Q: What does r2SCAN+SOC give for a neutral vacancy on the Au sublattice (next to 2 Au, 4 In and 2 Sb) in InAu2Sb [Pm, No. 6] (32-atom cell)?
A: The density of electronic states g(E) within roughly 0.4 eV on either side of the Fermi level is 0.385 states/eV per atom.

Q: What does LDA give for a (010) film of TaWMo2 (about 9 Å thick (on the ordered crystal's own axes), with Nb for the outermost Mo)?
A: The density of electronic states g(E) within roughly 0.2 eV on either side of the Fermi level is 0.741 states/eV per atom.

Q: What does PET-OMAD-S (machine-learned potential) give for LaInSe2 [R-3m, No. 166]?
A: The GH is 11.97 GPa, the Hill Young's modulus EH is 33.06 GPa, the Poisson's ratio νH in the Hill approximation is 0.381, the longitudinal wave velocity of the polycrystalline aggregate is 3.306 km/s, the isotropic aggregate VS is 1.450 km/s and the Debye temperature from elastic constants is 156.8 K.

Q: What does r2SCAN give for a neutral vacancy on the O sublattice in cubic double perovskite Ba2UZnO6 (40-atom cell, from the pure elements) (remark: doubtful: the cell isn't fully relaxed)?
A: The formation energy E_f is 4.40 eV.

Task: estimate the PBEsol result for a (11-20) film of NiF3 (about 10 Å thick, with Cl for the outermost F).
Answer: ionization potential (IP) 5.84 eV

Task: estimate the PBEsol result for the (001) surface of HfCrP [Pnma] (14.9 Å film).
Answer: density of electronic states g(E) within roughly 0.2 eV on either side of the Fermi level 0.772 states/eV per atom, spin polarisation in the vicinity of the Fermi level 32.04 % and highest spin magnetic moment among all atomic sites 0.809 Bohr magnetons

Q: What does PBEsol give for a (1 1 0)-oriented surface of Sc4PdGa3 [P4/mmm, No. 123] (9.4 Å film)?
A: The density of electronic states g(E) within roughly 0.2 eV on either side of the Fermi level is 0.761 states/eV per atom.

Task: estimate the r2SCAN result for a (1 0 0)-oriented surface of CaCo2P2 [P4/nmm, No. 129] (7.7 Å film).
Answer: density of electronic states g(E) within roughly 0.2 eV on either side of the Fermi level 0.744 states/eV per atom

Q: What does HSE06 give for the (100) surface of CdZnS2 [Pmn21] (7.9 Å film)?
A: The theoretical direct band gap is 3.214 eV.

Q: What does HISS give for a (001) slab of WCr (about 12 Å thick, with Mo for the outermost W)?
A: The electron work function is 3.79 eV.

Q: What does r2SCAN+rVV10 give for P substituting for Si in Ni2SiO4 spinel (1 in 8)?
A: The cell spin magnetic moment is 31 Bohr magnetons and the highest spin magnetic moment among all atomic sites is 1.675 Bohr magnetons.

Q: What does HISS give for S substituting for Cl in a sheet of WO2Cl2 (12.5% S)?
A: The theoretical occupied-unoccupied gap is 1.756 eV, the cell spin magnetic moment is 1 Bohr magnetons and the highest spin magnetic moment among all atomic sites is 0.492 Bohr magnetons.

Q: What does HSE06 give for Ca substituting for Sr in SrMg4Ge3 [P4/mmm, No. 123] (1 in 4) (remark: doubtful: it includes the strain energy of another functional's geometry)?
A: The ΔE_sub is 0.36 eV.

Task: estimate the HSE12 result for Pt3Ni [Pmmm, No. 47].
Answer: theoretical VBM–CBM gap 0.00 eV

Task: estimate the TASK result for the (010) surface of TiVO4 [P21/m] (9.2 Å film).
Answer: highest spin magnetic moment among all atomic sites 1.141 Bohr magnetons

Q: What does PBE0-1/3+SOC give for Fe3Al2Si3 [P-1]?
A: The theoretical largest spacing between adjacent energy levels near the Fermi level is 2.166 eV and the theoretical occupied-unoccupied gap is 2.166 eV.
When Fe3Al2Si3 (P-1) is measured, the band gap is 0.18 eV (polycrystal, Arrhenius plot of resistivity).

Task: estimate the PBEsol result for Zr6C3O2 [C2/m, No. 12].
Answer: theoretical VBM–CBM gap 0.00 eV

Task: estimate the PET-OMat-S (machine-learned potential) result for Co5PtAl8 [P2/m].
Answer: formation energy per atom -0.56 eV/atom

Q: What does r2SCAN give for FeCoNi2 [P-3m1, No. 164]?
A: The total magnetic moment per atom is 1.50 μB/atom.

Q: What does HSE06 give for W substituting for Mg in chalcopyrite MgGeP2 (12.5% W) (remark: doubtful)?
A: The theoretical largest spacing between adjacent energy levels near the Fermi level is 0.799 eV.
When undoped MgGeP2 (sphalerite, F-43m) is measured, the band gap is 2.0 eV.

Task: estimate the HSE06 result for Co substituting for vanadium in VNbO4 [Pmma, No. 51] (1 in 4).
Answer: theoretical largest spacing between adjacent energy levels near the Fermi level 0.852 eV, theoretical occupied-unoccupied gap 0.708 eV, cell spin magnetic moment 8 Bohr magnetons and highest spin magnetic moment among all atomic sites 2.678 Bohr magnetons

Task: estimate the HSE06 result for Cd3HgTe4 [P3m1, No. 156].
Answer: a 4.637 Å, length of lattice vector c 15.20 Å, mass density 6.151 g/cm^3, ⟨dNN⟩ 2.841 Å and closest atom–atom distance 2.840 Å

Task: estimate the r2SCAN result for a (1 1 0)-oriented surface of Ta3VW2 [P4/mmm, No. 123] (6.8 Å film).
Answer: density of electronic states g(E) within roughly 0.2 eV on either side of the Fermi level 1.158 states/eV per atom

Q: What does BEEF-vdW give for a neutral H interstitial in Ta4Ru5Zn [P4/mmm, No. 123] (40-atom cell)?
A: The density of electronic states g(E) within roughly 0.4 eV on either side of the Fermi level is 0.782 states/eV per atom.